According to PET-MAD-S 1.6 (machine-learned potential), AgHg2GaS4 (silver mercury gallium sulfide) [No. 121] has a volume of 23.8 Å³ per atom.

At the r²SCAN level, intermetallic Nb3Pt5 [No. 123] shows a volume of 16.0 Å³ per atom.

At the r²SCAN+rVV10 level, Ag2Sb2MnS6 [No. 12] shows a volume of 20.7 Å³ per atom.

At the CHGNet 0.3.0 (machine-learned potential) level, Ti2CN [No. 12] (+3% [100] uniaxial strain) shows a volume of 10.0 Å³ per atom.

According to MACE-MPA-0 (machine-learned potential), Hf2Cu2In2Se5S [No. 6] (-3% [100] uniaxial strain) has a volume of 24.4 Å³ per atom.

At the r²SCAN level, VCrGaC [P63mc] shows a volume of 11.4 Å³ per atom.

According to r²SCAN, NiZnC4N4 [P42/mcm] has a volume of 17.8 Å³ per atom.

According to HSE, kesterite CZSiS [No. 82] has a volume of 18.3 Å³ per atom. When Cu2ZnSiS4 (Pmn21) is measured, the volume is 18.26 Å³/atom (296 K, diffraction).

According to EAM (force field), intermetallic Mg2Al [No. 15] has a volume of 21.2 Å³ per atom.

At the r²SCAN level, zinc monoselenide [No. 160] (biaxial ε_∥ = +1.5%, (0001) plane) shows a volume of 23.2 Å³ per atom. When unstrained ZnSe (F-43m) is measured, the volume is 22.55 Å³/atom (diffraction).

According to r²SCAN, ScPd2Sb (scandium palladium antimonide) [No. 194] has a volume of 18.6 Å³ per atom.

According to MACE-MPA-0 (machine-learned potential), BaCo2Si [P63/mmc] has a volume of 20.5 Å³ per atom.